cubic STO, uniaxial strain ε = +2% along [110]
functional: PET-MAD-S 1.6 (machine-learned potential)
V/N: 12.0 Å³/atom
measured: unstrained SrTiO3 (Pm-3m): volume 11.91 Å³/atom (diffraction)